Simulation summary

* Ba4MnSb4 in P42/nmc: r²SCAN+rVV10 on-site magnetic moment m_Mn 3.86 μB, on-site magnetic moment m_Sb -0.12 μB
* BaEuCu2Sb2 in P-3m1: r²SCAN+rVV10 on-site magnetic moment m_Eu 6.85 μB
* K4AgPu3S8 in C2/m: r²SCAN+rVV10 on-site magnetic moment m_Ag -0.05 μB
* GdSiBO5 in P31: r²SCAN on-site magnetic moment m_Gd 6.88 μB
* EuF3 in P-3m1: r²SCAN on-site magnetic moment m_Eu 5.88 μB
* KPbPu2Br8 in P2/m: r²SCAN+rVV10 on-site magnetic moment m_Pu 5.19 μB
* Ca2Ir3O8 in R-3m: r²SCAN on-site magnetic moment m_Ir 0.14 μB
* VNi3Pt in Cm: r²SCAN on-site magnetic moment m_V -0.23 μB, on-site magnetic moment m_Pt 0.10 μB
* Rb2NpCl4F2 in C2/m: r²SCAN+rVV10 on-site magnetic moment m_Np 2.51 μB
* Cs2NaMnBr6 in P-3m1: r²SCAN+U+rVV10 on-site magnetic moment m_Mn 4.20 μB, on-site magnetic moment m_Br -0.06 μB
* Ti2Co in Cmcm: r²SCAN on-site magnetic moment m_Co 1.34 μB
* VCrPt2 in P4/mmm: r²SCAN on-site magnetic moment m_V -1.61 μB, on-site magnetic moment m_Cr 2.88 μB
* Tl2Cu2USe4 in C2/m: r²SCAN+rVV10 on-site magnetic moment m_Cu -0.03 μB, on-site magnetic moment m_U 2.02 μB
* CaLaCo4P4 in P4/mmm: r²SCAN on-site magnetic moment m_La 0.05 μB, on-site magnetic moment m_Co 0.74 μB
* Ti2VMo in F-43m: r²SCAN on-site magnetic moment m_V 1.32 μB, on-site magnetic moment m_Mo -0.55 μB
* La2Cu in I4/mmm: r²SCAN on-site magnetic moment m_La 0.24 μB
* Ra2VF6 in P21/c: r²SCAN+U on-site magnetic moment m_V 2.23 μB
* La3MnPt8 in R3m: r²SCAN on-site magnetic moment m_Mn 4.45 μB
* TlSr3NiO6 in C2/c: r²SCAN+U on-site magnetic moment m_Ni 1.00 μB
* KBaGdWO6 in F-43m: r²SCAN on-site magnetic moment m_Gd 6.84 μB
* Mn2VAl in Fm-3m: r²SCAN on-site magnetic moment m_Mn 3.29 μB, on-site magnetic moment m_V -2.02 μB, on-site magnetic moment m_Al -0.05 μB; vs experimental value: ordered moment = 1.5 μB (for Mn, give or take 0.3, by neutron diffraction), ordered moment = 0.9 μB (for V, by neutron diffraction)
* BaPuCl5 in C2/c: r²SCAN+U on-site magnetic moment m_Pu 4.69 μB
* BiCu3O4 in Pm-3n: r²SCAN+U on-site magnetic moment m_Cu 0.43 μB, on-site magnetic moment m_O 0.20 μB
* Fe2Co3Pt in P-1: r²SCAN on-site magnetic moment m_Pt 0.37 μB